Simulation summary

formula, space group, functional, modulus of rigidity [GPa], elastic modulus [GPa], observed
orthorhombic YPtGe, No. 62, r²SCAN, 59, 155, -
CaCu5-type lanthanum pentanickel, -, r²SCAN, 63, 165, "shear modulus = 62.34 GPa (polycrystal, 0 K, resonant ultrasound), Young's modulus = 162.8 GPa (0 K, resonant ultrasound)"
CuTe, F-43m, r²SCAN, 8, 23, -
orthorhombic nickel tellurite, No. 61, r2SCAN+U, 32, 83, -
cubic Cs₂Sn₂O₃, No. 199, r²SCAN, 14, 34, -
monoclinic AgCuSiSe₃, No. 9, r2SCAN+rVV10, 21, 57, -
monoclinic ScZrTe₄, No. 10, r2SCAN+rVV10, 15, 38, -
triclinic CdAl₃PbAs₅, No. 1, r²SCAN, 34, 86, -
trigonal Ra₃In₄Se₅, No. 164, r2SCAN+rVV10, 18, 45, -
Nb5Cu4Pb5, Cmmm, r2SCAN+U, 15, 40, -
triclinic V₂W₈Mo₂O₃₅, No. 2, r2SCAN+rVV10, 65, 170, -
trigonal AlCr₂N₃, No. 164, r2SCAN+rVV10, 208, 499, -
orthorhombic AcSnGe, No. 63, r²SCAN, 31, 79, -
monoclinic HfNb₃Se₂, No. 12, r2SCAN+rVV10, 51, 129, -
hexagonal Na₂TaNbTe₄, No. 187, r2SCAN+rVV10, 34, 85, -
zinc-blende lithium bromide, -, r2SCAN+rVV10, 7, 19, "LiBr (NaCl structure, Fm-3m): shear modulus = 15.02 GPa (polycrystal, 298 K, Voigt-Reuss-Hill average of single-crystal constants, from single-crystal elastic constants), Young's modulus = 37.67 GPa (polycrystal, 298 K, Voigt-Reuss-Hill average of single-crystal constants, from single-crystal elastic constants)"